Crystal	Space group	Case	Functional	Remark	Calculated minimum vertical band gap [eV]	observed
ordered In₀.₈Al₀.₂As	Cm	+1.5% [010] uniaxial strain	vdW-DF-cx	doubtful: the gap is so narrow that the bands may be crossed or inverted	0.110	-
CdSiO₃	C2/m	under biaxial strain of -4.5% in the (100) plane	HSE06@PBE	-	3.798	unstrained CdSiO3 (P21/c): band gap 5.1 eV (powder, 10 K, synchrotron UV-VUV luminescence excitation edge)
CsGeI₂Br	Pmmm	at p = 2 GPa	HSEsol	-	2.177	-
ordered ZnS₀.₅Se₀.₅	P3m1	-	TASK	-	3.204	-
GeC5	P3m1	+2.4% biaxial strain in the (0001) plane, other dimensions held	GFN1-xTB (tight binding)	-	1.998	-
GaBP₂	P4̄m2	-	HSE06@PBE	-	1.088	-
Li₂PdS₂	Immm	-	r2SCAN0	-	3.430	-
ordered Hf₀.₂₅Ti₀.₇₅O₂	C222	-	GW (G₀W₀@PBEsol)	-	3.914	-